Calculated properties

Crystal & Symmetry & System & experiment & Theory & Remark & Result \\
\hline
(1 0 0)-oriented AuAg8 surface & I4/mmm & 12.9 Å thick film & - & PET-OMAD-S (machine-learned potential) & - & surface energy σ 1.2 J/m2 \\
ZnAl3 & P4/mmm & (110) surface, 8.0 Å film & - & r²SCAN & - & surface energy σ 1.1 J/m2 \\
KNa2Au3As2 & R-3m & Pb substituting for Na, 1 in 8 & - & PET-OMat-S (machine-learned potential) & - & substitution energy E_sub 1.3 eV \\
Hf4Zr3C2N5 & I4mm & point defect O_C (next to 6 Hf), doped with 10% oxygen & - & r²SCAN & - & cell parameter a 3.240 Å; c 32.11 Å; average nearest-neighbor distance at the 6-coordinate dopant site 2.369 Å; change in cell volume per atom -0.113 % \\
ScSbS & P4/nmm & - & - & HSE & doubtful & computed Eg 0.4 eV \\
Ti5CuAl4 & P4/mmm & point defect V_Al[0] (site 1 of 2), 40-atom simulation cell, with respect to the elemental phases & - & r²SCAN & - & E_form 3.1 eV \\
Zr5S8 & R-3m & point defect V_Zr[0] (site 2 of 3), zirconium-rich, 26 atoms/cell & - & GGA-PBEsol & - & E_form 3.2 eV \\
(1 0 0)-oriented ordered Cd0.8Hg0.2S surface & Imm2 & 8.3 Å thick film & - & GGA-PBEsol & - & computed Eg 1.4 eV \\
magnesium germanium nitride & I-42d & point defect S_N, 1 in every 20 substituted & - & HSE & doubtful: it includes the strain energy of another functional's geometry & substitution energy E_sub 2.8 eV \\
silver thiophosphate & Pmn21 & point defect C_S (site 2 of 3), 1 in every 16 substituted & undoped Ag3PS4 (Pmn21): band gap 2.43 eV (powder, diffuse reflectance) & GGA-PBEsol & - & computed largest gap near EF 0.695 eV; computed energy gap between occupied and unoccupied states 0.000 eV \\
Ti3NiAl6 & Amm2 & - & - & MEAM (force field) & - & volume 16 Å^3/atom \\
MgZrNb2O8 & C2 & point defect V_O[0] (site 2 of 4), 24-atom simulation cell, with respect to the elemental phases & - & GGA-PBEsol & - & E_form 5.3 eV \\
ordered MgZr0.25Ti0.75O3 & P-1 & - & - & TPSSh & doubtful: it includes the strain energy of another functional's geometry & MgTiO3–MgZrO3 mixing energy (Pnma endmembers as reference) 9.715 meV atom⁻¹ \\
ordered Ba0.25Ca0.75Al2 & Cm & point defect Zn_Al (site 2 of 4), 1 in every 24 substituted & - & r²SCAN & - & cell parameter a 9.935 Å; unit-cell parameter b 5.724 Å; c 9.970 Å; average nearest-neighbor distance at the 6-coordinate dopant site 2.799 Å; change in cell volume per atom -0.315 % \\
LaY3As4 & Cmmm & point defect Y_La[0], 32-atom simulation cell, with respect to the elemental phases & - & GGA-PBEsol & - & E_form -0.2 eV \\
Hf3Si3N8 & C2 & - & - & HSE06@PBE & - & computed largest gap near EF 3.062 eV; computed energy gap between occupied and unoccupied states 3.062 eV \\